First-principles data

1. argutite (germanium(IV) oxide), (001) in-plane biaxial strain of +0.5%: DFT (PBEsol) bulk modulus 219 GPa; vs measured: unstrained GeO2 (rutile, P42/mnm): bulk modulus = 265 GPa (single crystal, isothermal, K' assumed 4, diamond anvil cell XRD)
2. ScGaAl$_{2}$N$_{4}$ in #111, (001) in-plane biaxial strain of +1.2%: DFT (PBEsol) bulk modulus 174 GPa
3. MgZnSe$_{2}$ in #156: revPBE bulk modulus 45 GPa
4. θ-Al2Cu in I4/mcm: DFT (PBEsol) bulk modulus 109 GPa; vs measured: bulk modulus = 117 GPa (powder, equation of state fit)
5. Cs$_{3}$LiF$_{4}$ in #221: PET-OMAD-S (machine-learned potential) bulk modulus 26 GPa
6. RuIrCuAg in #99: DFT (PBEsol) bulk modulus 215 GPa
7. CaCu5-type YCu5 in P6/mmm: DFT (PBEsol) bulk modulus 126 GPa
8. LiGa$_{3}$ in #221: DFT (PBEsol) bulk modulus 55 GPa
9. Mg$_{3}$InC in #221: PET-OMat-S (machine-learned potential) bulk modulus 62 GPa
10. Zr$_{3}$TiO$_{8}$ in #21: PET-OMAD-S (machine-learned potential) bulk modulus 180 GPa
11. zinc-blende gallium monoarsenide in #216, uniaxially strained by +1.2% along [110]: DFT (PBEsol) bulk modulus 68 GPa; vs measured: unstrained GaAs (cubic, F-43m): bulk modulus = 75 GPa
12. MoVC in #156: PET-OMat-S (machine-learned potential) bulk modulus 235 GPa